When AgY2O4 (I4/mmm) (at 4 GPa) is calculated with GGA-PBEsol, the calculated band gap is 0.0 eV.
When ScGa2InN4 (P3m1) (+1% uniaxial strain along [0001]) is calculated with GW (G0W0@PBE), the calculated smallest direct gap is 1.915 eV.
We ran MS2 on Na2LiInP2 (P-4m2) and found that its volume is 20 Å³/atom.
When Ti2N2O (Cmc21) is calculated with GGA-PBE (remark: doubtful), the hole mass (harmonic mean over directions) is 1.826 m_e.
When Sn2SiGe3 (Imm2) (-1% biaxial strain in the (001) plane) is calculated with rSCAN, the density of states within about 0.2 eV of the Fermi level is 0.026 states/eV per atom.
We ran GGA-PBEsol on Ag3AsO3 (R3c) and found that its mean electron mass is 1.21 m_e.
We ran r2SCAN meta-GGA on TmFe2In (Fm-3m) (remark: doubtful) and found that its volume is 18 Å³/atom.
We ran GGA-PBEsol on Cu2ZrHfSi4 (P4mm) (+1% biaxial strain in the (001) plane) and found that its density of states within about 0.2 eV of the Fermi level is 0.403 states/eV per atom.
We ran optB86b-vdW on anti-NiAs-type NbN and found that its volume is 11 Å³/atom. As measured, it has a volume of 10.55 Å³/atom (diffraction).
When CoPtAl (F-43m) is calculated with GGA-PBEsol (remark: without LO-TO splitting), the top optical phonon is 293 cm-1.
We ran PBEsol+U on ZrZnK2O4 (F-43m) and found that its volume is 21 Å³/atom.
When AgInOTe (P3m1) is calculated with GGA-PBEsol, the density of states within about 0.2 eV of the Fermi level is 0.456 states/eV per atom and the mean Fermi velocity is 4.480 10⁵ m/s.
When BiCuO2 (P3m1) (at 8 GPa) is calculated with mBJ (remark: doubtful), the hole mass (harmonic mean over directions) is 2.925 m_e.
We ran GGA-PBEsol on NbTaTi2N4 (Pmm2) (on the lattice of Zr2TaNbN4) and found that its mean distance to the nearest neighbour is 2.221 Å and its mean distance from the Ti site to its 6 nearest neighbours is 2.234 Å.
When a sheet of WSeTe (+3% uniaxial strain along a shortest lattice vector) is calculated with r2SCAN meta-GGA, the density of states within about 0.2 eV of the Fermi level is 0.154 states/eV per atom.
We ran GGA-PBEsol on Cd6S3SeTe2 (P3m1) (+1.5% uniaxial strain along [11-20]) and found that its volume is 28 Å³/atom.
When Li2BaI4 (P-42m) is calculated with GGA-PBEsol, the hole mass (harmonic mean over directions) is 2.297 m_e.
We ran GGA-PBEsol on NbW2Mo2 (Fmm2) (-1.5% biaxial strain in the (001) plane) and found that its density of states within about 0.2 eV of the Fermi level is 0.468 states/eV per atom, its energy relative to the unstrained cell is 10.90 meV/atom and its mean in-plane stress, positive in tension is -7.294 GPa.
When PbSiGe2 (R3m) (+0.8% uniaxial strain along [0001]) is calculated with GGA-PBE, the mean transverse strain is -0.160 %.
We ran GGA-PBEsol on Mg4TeSe3 (P-43m) and found that its elastic constant C44 is 20.61 GPa.
When Al4CuRu (Cmmm) (-1% biaxial strain in the (100) plane) is calculated with optB88-vdW, the calculated band gap is 0.0 eV.
We ran MS2 on ZrOHCl (Pmm2) and found that its calculated band gap is 0.0 eV.
When wurtzite BP (P63mc) (-1.5% uniaxial strain along [11-20]) is calculated with GGA-PBE, the mean transverse strain is 0.138 %.
When SnGeSi2O8 (Pmmm) is calculated with MACE-MPA-0 (machine-learned potential), the volume is 10 Å³/atom.
When B2 AlRu (-1.2% biaxial strain in the (001) plane) is calculated with r2SCAN meta-GGA, the density of states within about 0.2 eV of the Fermi level is 0.739 states/eV per atom, the mean Fermi velocity is 5.894 10⁵ m/s, the energy relative to the unstrained cell is 4.705 meV/atom and the mean in-plane stress, positive in tension is -4.655 GPa.
We ran GGA-PBEsol on SnGeS2 (Cm) (-0.75% biaxial strain in the (001) plane) and found that its calculated band gap is 0.0 eV.
We ran PET-OMat-S (machine-learned potential) on Ag6GeMoS8 (Pm) and found that its volume is 23 Å³/atom.
We ran GGA-PBE on SnGeSi4N8 (Pm) (-2.4% uniaxial strain along [100]) and found that its longest distance from Sn to its first shell of neighbours is 2.038 Å and its mean transverse strain is 0.576 %.
When Sn6AgCoAu4 (P3m1) is calculated with PET-OMat-S (machine-learned potential), the bulk modulus is 69 GPa.
We ran HSE06@PBE on Hf3SnO8 (Pm-3m) and found that its calculated smallest direct gap is 2.176 eV.
When PbCdO3 (Pm-3m) is calculated with GGA-PBEsol (remark: doubtful), the density of states within about 0.2 eV of the Fermi level is 0.132 states/eV per atom.
We ran HSE06@PBE on a sheet of BiSb3Se2Te4 (+0.5% uniaxial strain along a shortest lattice vector) and found that its ionization energy is 5.2 eV.